{"formula": "RbBeP (rubidium beryllium phosphide)", "sg": "P63/mmc", "xc": "HSE", "calculated min. direct gap [eV]": 1.629}
{"formula": "CaRhGa intermetallic", "sg": "P4/nmm", "xc": "MACE-MPA-0 (machine-learned potential)", "elastic constant C44 [GPa]": 22.39, "ν (Hill average)": 0.285, "vL (polycrystal) [km s⁻¹]": 3.998, "isotropic aggregate VS [km s⁻¹]": 2.192, "elastic-constant Debye temperature TD [K]": 262.5}
{"formula": "HfSi (hafnium silicide)", "sg": "Cmcm", "xc": "HSE", "calculated electronic band gap [eV]": 0.00}
{"formula": "AgGaP2S6", "sg": "C2", "xc": "PET-OMat-S+D3(BJ) (machine-learned potential)", "mean atomic volume [Å³/atom]": 20.2}
{"formula": "Be2Cd2HgSe5 (beryllium cadmium mercury selenide)", "sg": "R3m", "xc": "HSE", "calculated electronic band gap [eV]": 1.19}
{"formula": "GeBi2Te4", "sg": "R-3m", "xc": "rVV10", "remark": "without LO-TO splitting", "highest-frequency Γ mode without LO–TO splitting [1/cm]": 139, "observed": "highest zone-centre phonon = 159.8 cm⁻¹ (single crystal, 4 K, Raman scattering)"}
{"formula": "Pb7Ge9 (lead germanide)", "sg": "P3m1", "xc": "HISS+SOC", "density of states within about 0.4 eV of the Fermi energy [states/eV per atom]": 0.165}
{"formula": "Cu2As (copper arsenide)", "sg": "P4/nmm", "xc": "r²SCAN", "crystal density [g/cm3]": 7.992, "average nearest-neighbor distance [Å]": 2.457, "lattice parameter a [Å]": 3.785, "cell parameter along the c axis [Å]": 5.858, "average distance from the Cu site to the atoms in its nearest-neighbour shell [Å]": 2.555, "observed": "a = 3.788, c = 5.942 Å"}
{"formula": "PbGe2Te3", "sg": "Cm", "xc": "GGA-PBEsol", "frequency of the lowest Γ-point optical mode (negative values denote imaginary frequencies) [1/cm]": 38.16}
{"formula": "SNF", "sg": "P-421c", "xc": "r2SCAN+D3(BJ)", "frequency of the lowest Γ-point optical mode (negative values denote imaginary frequencies) [1/cm]": 52.08}
{"formula": "Rb2CsNbO4 (rubidium cesium niobium oxide)", "sg": "I-42m", "xc": "SG4", "calculated electronic band gap [eV]": 3.57}
{"formula": "Nb3V2 intermetallic", "sg": "Fmmm", "xc": "HSE12", "remark": "doubtful: it relaxed to a cell whose proportions differ from the given one's by over 8%", "mean atomic volume [Å³/atom]": 16.0}
{"formula": "WIrNiSi3 (tungsten iridium nickel silicide)", "sg": "Pmm2", "xc": "r²SCAN", "lattice parameter a [Å]": 4.002, "unit cell dimension b [Å]": 4.058, "cell parameter along the c axis [Å]": 5.581, "crystal density [g/cm3]": 9.508, "average nearest-neighbor distance [Å]": 2.413, "average bond length from Ir to its 8 closest atoms [Å]": 2.495}
{"formula": "ZrNi2In intermetallic", "sg": "Fm-3m", "case": "on the lattice of TiNi2In", "xc": "DFT-LDA", "density of states within about 0.2 eV of the Fermi energy [states/eV per atom]": 0.754, "mean Fermi velocity ⟨vF⟩ [10⁵ m/s]": 3.474, "largest on-site spin moment [μB]": 0.000}
{"formula": "Mg2Cu3S4Te", "sg": "R3m", "case": "-1.5% uniaxial strain along [0001]", "xc": "r2SCAN-L", "density of states within about 0.2 eV of the Fermi energy [states/eV per atom]": 0.707}
{"formula": "wurtzite BeO", "case": "+4.5% shear strain between [1-100] and [11-20]", "xc": "GGA-PBEsol", "remark": "without LO-TO splitting", "highest-frequency Γ mode without LO–TO splitting [1/cm]": 872, "observed": "unstrained BeO (bromellite, P63mc): highest zone-centre phonon = 1097 cm⁻¹ (Raman)"}